Simulation summary

Q: What does DFT-HSE06 give for the (0001) surface of Mg2RuIn (P63/mmc, hexagonal) (12.5 Å thick film)?
A: The computed E_g is 0.00 eV.

Task: estimate the DFT-PBEsol result for a substitutional Pt impurity at the Al site (site 2 of 2) in Al4Zr2C5 (R-3m, rhombohedral) (25% Pt doping).
Answer: D(E) averaged from about 0.4 eV below to about 0.4 eV above E_F 0.167 states/eV per atom

Q: What does TM give for a substitutional Ga impurity at the Cd site in double perovskite Ba2CdWO6 (Fm-3m, cubic) (1 of 4 replaced) (remark: doubtful)?
A: The net spin magnetization integrated over the cell is 0.259 Bohr magnetons and the largest local magnetic moment (spin contribution) is 0.061 Bohr magnetons.

When SnZrS3 (Pnma) is measured, a = 9.188, b = 3.717, c = 13.839 Å (diffraction, on the paper's own axes).
Q: What does DFT-r2SCAN give for SnZrS3 (Pnma, orthorhombic)?
A: The lattice parameter along the a axis is 9.468 Å, the b-axis length is 3.744 Å and the c lattice constant is 14.09 Å.

Task: estimate the DFT-HSE06 result for the (110) surface of Ca5PdAg4 (P4/mmm, tetragonal) (7.6 Å thick film).
Answer: workfunction 2.88 eV

Task: estimate the DFT-HSE06 result for a neutral As antisite on the Sb site in Ga3As2Sb (P-4m2, tetragonal) (24-atom supercell, elemental reference states) (remark: doubtful: it includes the strain energy of another functional's geometry).
Answer: formation enthalpy -0.55 eV

Q: What does rMS-RPBEl give for the (11-20) surface of TiPdGe (P-6m2, hexagonal) (6.4 Å thick film) (remark: doubtful: it includes the strain energy of another functional's geometry)?
A: The E_surf is 1.73 J m-2.

Q: What does OFR2 give for HfCoNiSi3 (R3m, rhombohedral)?
A: The D(E) averaged from about 0.4 eV below to about 0.4 eV above E_F is 0.375 states/eV per atom.

Q: What does PET-OMat-S (machine-learned potential) give for Rb3K3Cd6AsP5 (P31m, trigonal)?
A: The volume per atom is 30.5 Å³/atom.

Task: estimate the DFT-PBEsol result for the (010) surface of Zr3Ti2N5 (Immm, orthorhombic) (4.4 Å thick film) (remark: doubtful).
Answer: D(E) averaged from about 0.2 eV below to about 0.2 eV above E_F 0.451 states/eV per atom

Q: What does PBEsol+DMFT give for Fe substituting for Co in MnCoNi2 (P4/mmm) (25% Fe)?
A: The largest screened d-shell local moment in the paramagnetic phase is 2.972 Bohr magnetons and the largest instantaneous d-shell moment m_inst is 3.287 Bohr magnetons.

Task: estimate the DFT-r2SCAN result for the (010) surface of CsRbIn2O2 (Cm, monoclinic) (3.6 Å thick film) (remark: doubtful: the cells may differ in a second way, such as a distortion that only some of them made, so their differences needn't come from the stated change).
Answer: computed lowest direct band-gap energy E_dir 2.058 eV

Task: estimate the DD-RSH-CAM result for C substituting for P in K2NaInP2 (C2/c) (1 in 8).
Answer: net spin magnetization integrated over the cell 1 Bohr magnetons and largest local magnetic moment (spin contribution) 0.374 Bohr magnetons

Task: estimate the DFT-HSE06 result for a substitutional As impurity at the S site (next to 1 Mo and 2 Nb) in a sheet of NbMoS2Se2 (1 of 12 replaced).
Answer: D(E) averaged from about 0.4 eV below to about 0.4 eV above E_F 0.307 states/eV per atom

Task: estimate the DFT-r2SCAN result for a thin film exposing the (001) face of SrMgZn (film thickness ~8 Å, plane indexed on the ordered lattice, Ba replacing the outermost Sr atoms).
Answer: workfunction 2.04 eV

Q: What does BEEF-vdW give for the (010) surface of SrCuMnSe3 (P21/m) (3.9 Å film) (remark: doubtful: it includes the strain energy of another functional's geometry)?
A: The E_surf is 0.28 J m-2.

Q: What does DFT-r2SCAN give for Ta5Cu (P-1)?
A: The D(E) averaged from about 0.4 eV below to about 0.4 eV above E_F is 0.821 states/eV per atom.

Task: estimate the r2SCAN+D3(BJ) result for a 2D slab of WMoSSe3 (Pm, monoclinic) (1 ML).
Answer: hole effective mass (harmonic mean over directions) 0.509 m0

Q: What does r2SCAN+rVV10 give for a neutral O monovacancy (site 1 of 6) in CuZn2WO6 (P1, triclinic) (calculated in a cell of 30 atoms)?
A: The net spin magnetization integrated over the cell is 1 Bohr magnetons and the largest local magnetic moment (spin contribution) is 0.479 Bohr magnetons.

Task: estimate the DFT-PBEsol result for the (110) surface of FeCo2Pt5Ni2 (P4/mmm, tetragonal) (3.8 Å thick film).
Answer: workfunction 5.34 eV

Task: estimate the DFT-PBEsol result for neutral interstitial Sn in tin carbide (SnC) (P3m1, trigonal) (carbon-rich, 30 atoms/cell).
Answer: formation enthalpy 5.97 eV

Measurements on bulk Sr2Ta2O7 (Cmcm) find a band gap of 4.6 eV.
Task: estimate the r2SCAN+D3(BJ) result for the (110) surface of strontium pyrotantalate (Sr2Ta2O7) (C2/m, monoclinic) (16.7 Å thick film).
Answer: computed E_g 4.57 eV

Task: estimate the r2SCAN+SOC result for GaSn2Bi (I-42d, tetragonal).
Answer: volume per atom 33.9 Å³/atom

Task: estimate the r2SCAN+SOC result for a neutral Ag vacancy (next to 3 Ag and 5 Au) in Ba2Au5Ag5 (Pmmm) (24-atom cell).
Answer: D(E) averaged from about 0.4 eV below to about 0.4 eV above E_F 0.363 states/eV per atom

Q: What does DFT-HSE06 give for a substitutional Ge impurity at the Ga site (11-fold site) in Ti2RhGa3 (P63/mmc, hexagonal) (1 of 18 replaced)?
A: The D(E) averaged from about 0.4 eV below to about 0.4 eV above E_F is 0.392 states/eV per atom.

Task: estimate the r2SCAN+D3(BJ)-ATM result for a 2D slab of ZrSn3Se8 (P2/m, monoclinic) (2L).
Answer: EA 5.87 eV

Q: What does DFT-HSE06 give for a neutral Ag antisite on the Rh site in AgRhF4 (P21/c, monoclinic) (calculated in a cell of 24 atoms)?
A: The computed largest spacing between adjacent energy levels near the Fermi level is 1.513 eV, the computed energy gap between occupied and unoccupied states is 0.000 eV, the net spin magnetization integrated over the cell is 2 Bohr magnetons and the largest local magnetic moment (spin contribution) is 0.564 Bohr magnetons.

Q: What does WC give for a neutral Pd monovacancy (site 3 of 3) in Ca2Pd3AuSi4 (P-4m2, tetragonal) (40-atom supercell, elemental reference states) (remark: doubtful: it includes the strain energy of another functional's geometry)?
A: The formation enthalpy is 1.96 eV.

Task: estimate the DFT (LDA) result for a neutral Se antisite on the Sn site (site 2 of 2) in Pb4Sn2Se5Te (P3m1, trigonal) (36-atom supercell, elemental reference states) (remark: doubtful: it includes the strain energy of another functional's geometry).
Answer: formation enthalpy 1.60 eV

Task: estimate the DFT (LDA) result for a substitutional In impurity at the Ga site (site 3 of 3) in Ga5AlN5As (P3, trigonal) (6.67% In doping).
Answer: median optical transition energy 5.834 eV

Q: What does DFT-PBEsol give for a thin film exposing the (110) face of GdHg (ca. 13 Å thick)?
A: The lattice parameter along the a axis is 3.691 Å, the b-axis length is 5.220 Å, the average distance from each atom to its closest neighbor is 3.157 Å and the height difference Δz between the highest and lowest atoms is 10.40 Å.

Q: What does r2SCAN+rVV10 give for the (001) surface of Hf3CoGa3 (C2/m, monoclinic) (12.4 Å thick film)?
A: The D(E) averaged from about 0.2 eV below to about 0.2 eV above E_F is 0.724 states/eV per atom.